First-principles data

orthorhombic-I HfO2 (space group Pbca) | r²SCAN | volume 11.1 Å³/atom [lab value: volume 11.04 Å³/atom (diffraction)]
PbCd$_2$Zn$_4$In$_8$Se$_{20}$ (space group P1, triclinic) | r2SCAN+rVV10 | volume 27.3 Å³/atom
CaRe$_9$Ru$_{50}$ (space group P-62m, hexagonal) | GGA-PBEsol | volume 13.6 Å³/atom
Tc$_3$N (space group P-6m2, hexagonal) | r²SCAN | volume 11.9 Å³/atom
Rb$_{12}$Cu$_4$ZnNb$_6$Te$_{24}$ (space group C2, monoclinic) | r2SCAN+rVV10 | volume 36.9 Å³/atom
Lu$_2$SnS$_4$ (space group Fd-3m, cubic) | r2SCAN+rVV10 | volume 25.9 Å³/atom
Cs$_3$K$_3$Ba$_4$Ta$_2$O$_{12}$ (space group Cm, monoclinic) | r2SCAN+rVV10 | volume 18.9 Å³/atom
Eu$_2$Pd$_6$Si (space group R-3m, rhombohedral) | r²SCAN | volume 18.1 Å³/atom
BaCaZnGa2GeO8 (space group Pc) | r²SCAN | volume 14.0 Å³/atom
Co6Pt18BP3 (space group P4/mmm) | r²SCAN | volume 14.4 Å³/atom
Ba$_{12}$MoZnSn$_3$P$_{11}$ (space group P1, triclinic) | r2SCAN+rVV10 | volume 31.2 Å³/atom
Cu$_2$CdSiSe$_4$ (space group I-42m, tetragonal) | r²SCAN | volume 22.4 Å³/atom